We ran LDA on NbRuZn2 (P4/mmm, no. 123) and found that its average volume per atom is 14.1 A^3/atom.
When Ba2In3Sn (Cm, no. 8) is calculated with r2SCAN, the average volume per atom is 33.3 A^3/atom.
When LiPd2Sn (Fm-3m, no. 225) is calculated with PBEsol, the average volume per atom is 15.3 A^3/atom. Measurements on LiPd2Sn (Fm-3m) find a volume of 15.36 Å³/atom (diffraction).
When GeTiO4 (C2221) is calculated with r2SCAN, the average volume per atom is 19.5 A^3/atom.
When InGa3Al2Sb6 (Pmm2, no. 25) is calculated with PET-OMAD-S+D3(BJ) (machine-learned potential), the average volume per atom is 28.7 A^3/atom.
When Cd3Mg3S2Se4 (P-3m1, no. 164) is calculated with PBEsol, the average volume per atom is 20.4 A^3/atom.
We ran r²SCAN+D3(BJ)+SOC on Y4LiZn (P4/mmm, no. 123) and found that its average volume per atom is 26.7 A^3/atom.
We ran r2SCAN on LaYMo2N6 (Amm2, no. 38) (-1.5% biaxial strain in the (010) plane) and found that its average volume per atom is 14.1 A^3/atom.
When Zr4Al (I4/m, no. 87) is calculated with SevenNet-0 (machine-learned potential), the average volume per atom is 21.8 A^3/atom.
When Sr5Sb2OTe (P4/mmm, no. 123) is calculated with LDA, the average volume per atom is 30.6 A^3/atom.
When HfZr3Ni2 (P4mm, no. 99) is calculated with PET-OMat-S (machine-learned potential), the average volume per atom is 18.4 A^3/atom.
When Ca4N2HI (R-3m) is calculated with optB88-vdW, the average volume per atom is 19.1 A^3/atom.
We ran HSE06 on MgHgO2 (R-3m) (at 8 GPa) and found that its average volume per atom is 12.5 A^3/atom.
We ran r²SCAN+SOC on YbHgSn (P6_3mc, no. 186) and found that its average volume per atom is 25.4 A^3/atom.
When Rb2AgAlBr6 (Fm-3m) is calculated with r2SCAN, the average volume per atom is 30.5 A^3/atom.
We ran r2SCAN on LaGaAl (P-6m2, no. 187) and found that its average volume per atom is 24.7 A^3/atom.
When PtRu (R-3m) is calculated with HSE06, the average volume per atom is 14.1 A^3/atom.
When ZnC4H4SeS3 (P1, no. 1) is calculated with PBEsol, the average volume per atom is 16.8 A^3/atom.
We ran GAM on Ba4BiTe2Br (I4/mmm) and found that its average volume per atom is 46.5 A^3/atom.
We ran PBEsol on Mg2ZrCu (I4/mmm) and found that its average volume per atom is 18.8 A^3/atom.
When HfIr2Zn (P4/mmm, no. 123) is calculated with r2SCAN, the average volume per atom is 15.3 A^3/atom.
We ran MACE-MPA-0 (machine-learned potential) on YPt5As (P4/mmm, no. 123) and found that its average volume per atom is 17.4 A^3/atom.
When lithium aluminum disulfide (P-4m2, no. 115) is calculated with HSE06, the average volume per atom is 19.5 A^3/atom.
When Y2ZrP3 (Fmmm, no. 69) is calculated with PET-OMat-S (machine-learned potential), the average volume per atom is 21.1 A^3/atom.
When Nb4C3N (Fmm2) is calculated with r2SCAN, the average volume per atom is 11.4 A^3/atom.
When Hf3PdAg2 (P4/mmm, no. 123) is calculated with PET-OMat-S (machine-learned potential) (remark: doubtful: it relaxed to a cell whose proportions differ from the given one's by over 8%), the average volume per atom is 19.3 A^3/atom.
When Mn3Co (Pm-3m, no. 221) is calculated with LAK (remark: doubtful: a missing or small moment may come from starting with too little spin, or none), the average volume per atom is 10.7 A^3/atom.
When Ga2AlPN2 (Imm2) is calculated with r2SCAN, the average volume per atom is 13.8 A^3/atom.
We ran r2SCAN on WIr4Al5 (P4/mmm, no. 123) and found that its average volume per atom is 13.7 A^3/atom.
When Si5C3 (I-42m) is calculated with MS-PBEl, the average volume per atom is 12.6 A^3/atom.
When Ti2GaC (R3m, no. 160) is calculated with TM, the average volume per atom is 13.5 A^3/atom.
When indium monoselenide (C2/m, no. 12) (+1.5% biaxial strain in the (100) plane) is calculated with r²SCAN+rVV10 (remark: doubtful: it relaxed to a cell whose proportions differ from the given one's by over 8%), the average volume per atom is 27.3 A^3/atom.